TiS (Cmcm) / HSE06 / calculated energy band gap 0.00 eV
PtRhB2 (I-4m2, #119) / AM05 / calculated energy band gap 0.00 eV
MgHfPt4Zn2 (P4/mmm, #123) / HSE06 / calculated energy band gap 0.00 eV
boron nitride (BN) (P-6m2, #187), -4.5% strain along [1-100], no Poisson relaxation / r2SCAN+rVV10 / calculated energy band gap 4.89 eV; vs lab value: unstrained BN (P-6m2): optical gap = 6.04 eV (deep-UV cryogenic micro-photoluminescence of the exciton)
Lu2S2Te (Immm, #71) / HSE06 / calculated energy band gap 2.54 eV
CdPbF6 (R-3, #148), (0001) in-plane biaxial strain of +3% / r2SCAN / calculated energy band gap 3.05 eV
Sn2Te5 (C2/m, #12) / HSE06 / calculated energy band gap 0.77 eV
Sr4SSe3 (P4/mmm) / GW (G0W0 from HSE06) / calculated energy band gap 4.09 eV
Ag3Zn (Pm-3m) / HSE06 / calculated energy band gap 0.00 eV
GeS2 (I-42d), +3% biaxial strain in the (001) plane / PBEsol / calculated energy band gap 2.41 eV; vs lab value: unstrained GeS2 (phase not stated): band gap = 3.4 eV
NaBiTe2 (R3m, #160), at the lattice parameters of InBiTe2 / RS-DDH+SOC / calculated energy band gap 0.71 eV
CaAl2TiO6 (R-3, #148) / DD-r2SCANH / calculated energy band gap 6.61 eV
Zr2Si2TeSe (P4mm, #99) / LAK / calculated energy band gap 0.00 eV
Ga2NAs (R3m, #160), under 3 GPa / HISS / calculated energy band gap 0.00 eV
wurtzite indium arsenide, biaxially strained by -4.5% in the (0001) plane, cell otherwise fixed / HSE06 / calculated energy band gap 0.74 eV; vs lab value: InAs (wurtzite, P63mc): band gap = 0.48 eV (nanostructure, 10 K, polarized photocurrent spectroscopy)
tin selenide (SnSe) (I4/m, #87) / HSE06 / calculated energy band gap 1.30 eV; vs lab value: SnSe (Pnma): band gap = 0.88 eV (polycrystal, 95% dense, UV-Vis-NIR reflectance)
PtNiCuAl2 (Cm, #8) / WC / calculated energy band gap 0.00 eV
RuRh2 (Immm) / HSE06 / calculated energy band gap 0.00 eV
ZnHgSe2 (Cm, #8) / M08-SO / calculated energy band gap 2.33 eV
Ti2PdAu (Fm-3m, #225), at the lattice parameters of Sc2PdAu / HSE06 / calculated energy band gap 0.00 eV
SrCu3SO3 (Pm, #6) / PBEsol / calculated energy band gap 0.00 eV
La2TaNb3Au4 (C222, #21), at the lattice parameters of La2TaNb3Ir4 / r2SCAN / calculated energy band gap 0.00 eV
MgZn4SeTe4 (R3m, #160), under 1 GPa / r2SCAN / calculated energy band gap 1.30 eV
PtAg3Zn4 (P4/mmm, #123) / HISS+SOC / calculated energy band gap 0.00 eV
KRhTe2 (R-3m) / PBEsol0 / calculated energy band gap 1.58 eV
LiZrPdGa (I-4m2, #119) / HSE06 / calculated energy band gap 1.12 eV
ruthenium tetracarbonyl (RuC4O4) (Ibam, #72) / HSE06 / calculated energy band gap 3.02 eV
CdPO2Cl (P2_1/m, #11) / PBE0 / calculated energy band gap 3.92 eV
scandium oxide (Sc2O3) (P6_3/mmc, #194), at the lattice parameters of In2O3 / HSE06 / calculated energy band gap 4.57 eV; vs lab value: unstrained Sc2O3 (Ia-3): band gap = 5.7 eV
sodium niobate (NaNbO3) (P4mm, #99) / TPSSh / calculated energy band gap 2.60 eV; vs lab value: NaNbO3 (perovskite, Pbcm): band gap = 3.3 eV
BaGaAlS4 (P4/nbm, #125) / HSE06 / calculated energy band gap 3.84 eV
RbZn2BO3Cl2 (R32, #155) / GW (G0W0 from r2SCAN) / calculated energy band gap 6.50 eV; vs lab value: optical gap = 6.25 eV (UV absorption edge)